| crystal | space group | case | functional | remark | result | observed |
|---|---|---|---|---|---|---|
| TiTaWCo | F4̄3m, no. 216 | - | PBEsol | - | lowest ω_opt(Γ) (< 0 if imaginary) 178.7 cm⁻¹ | - |
| Ca₂Ir₄InGe₃ | P4̄m2, no. 115 | -3.6% axial strain along [001] at fixed cross-section | HISS | - | E_strain 15.57 meV per atom; uniaxial stress (+ tensile, − compressive) -8.178 GPa | - |
| C₈H₃₂N₄O₁₆P₄ | I4̄, no. 82 | at 4 GPa | rVV10 | without LO-TO splitting | maximum zone-center phonon frequency (no LO-TO splitting) 3342 cm⁻¹ | - |
| HfTiS3Se | Pm | - | rev-vdW-DF2 | - | bulk modulus 38 GPa | - |
| Ti₃Fe₄In | P4/mmm, no. 123 | - | SevenNet-l3i5 (machine-learned potential) | - | formation energy per atom -0.36 eV/atom | - |
| GaSF | P3m1, no. 156 | at 2 GPa | HSE06+D3 | - | conduction-band effective mass 0.28 mₑ | - |
| ScHfIrCo | F4̄3m, no. 216 | biaxial ε∥ = +2%, (110) plane | PBEsol | - | theoretical band gap Eg 0.00 eV | - |
| TaW₂Co | Fm3̄m, no. 225 | - | PBEsol+SOC | not the ground state | net spin moment 0.37 μB per atom | - |
| ZrTaSn₂Te₈ | P2/m, no. 10 | - | HSE06+D3(BJ) | doubtful: it includes the strain energy of another functional's geometry | formation energy per atom -0.37 eV/atom | - |
| δ-gallium(II) selenide | P6₃mc, no. 186 | +3.6% shear deformation between [112̄0] and [0001] | HSE06+D3 | - | theoretical band gap Eg 1.91 eV | GaSe (P63mc): band gap 3.0 eV (film, 2 layers, 77 K, scanning tunnelling spectroscopy) |
| Hg3Mg5S7Se | P3m1 | +2% biaxial strain in the (0001) plane | SevenNet-l3i5 (machine-learned potential) | - | volume per atom 25.6 Å³ per atom | - |
| LaCo3CuC | P6/mmm | - | MACE-MPA-0 (machine-learned potential) | - | lowest ω_opt(Γ) (< 0 if imaginary) 48.06 cm⁻¹ | - |
| MgLa₂CoAg | P4/mmm, no. 123 | - | MACE-MPA-0 (machine-learned potential) | - | volume per atom 27.4 Å³ per atom | - |
| TiNbMo₂N₄ | P3̄m1, no. 164 | - | PBEsol | doubtful: the average over energy may be far from the value at the Fermi level itself, and can even change the other way | D(E) averaged from about 0.4 eV below to about 0.4 eV above EF 0.518 states/eV per atom | - |
| ordered Mg₀.₁₂₅Cd₀.₅Zn₀.₃₇₅S | P3m1, no. 156 | [0001] axis strained uniaxially by +0.8% | r2SCAN | - | avg. transverse strain εT -0.249 % | - |
| Fe₃Zn | Fm3̄m, no. 225 | - | PBEsol | - | unit-cell parameter a 5.707 Å; mass per unit volume 8.325 g/cm^3; mean distance to the closest neighbouring atom 2.471 Å; minimum pair distance r_min around Fe sites 2.471 Å | - |
| TiCo₄Ge₃ | I4/mmm, no. 139 | - | PET-OMat-S (machine-learned potential) | - | formation energy per atom -0.26 eV/atom | - |
| GeNiSi | Pnma | - | PET-OMat-S (machine-learned potential) | - | volume per atom 14.3 Å³ per atom | - |
| Pb₆S₂SeTe₃ | Pmmm, no. 47 | - | r2SCAN | - | unit-cell parameter a 4.465 Å; b-axis lattice constant 6.318 Å; lattice constant c 13.40 Å; mass per unit volume 7.771 g/cm^3; mean distance to the closest neighbouring atom 3.140 Å | - |
| YGaCO | P63mc | - | ωB97X | - | onset energy of strong light absorption (abs. coeff. 10/μm) 8.281 eV; reflectance (589 nm) 12.82 %; real part of the complex refractive index at 589 nm 2.115; extinction coefficient at 589 nm 0.000; real part of the complex refractive index at 193 nm 2.472; extinction coefficient at 193 nm 0.000 | - |
| Ba₂RhPdSn₄ | Amm2, no. 38 | - | PBEsol+SOC | - | theoretical band gap Eg 0.00 eV | - |
| CdHg5S2Te4 | P3m1 | - | SG4 | - | volume per atom 31.3 Å³ per atom | - |
| vacancy-ordered double perovskite cesium hexachlorotellurate | - | - | DD-r²SCANH | - | theoretical band gap Eg 4.75 eV | optical gap 3.15 eV (powder, 300 K, UV-vis absorption) |
| Fe₅Al₃ | Cmmm, no. 65 | [001] axis strained uniaxially by +1.5% | PBEsol | - | net spin moment 0.43 μB per atom | - |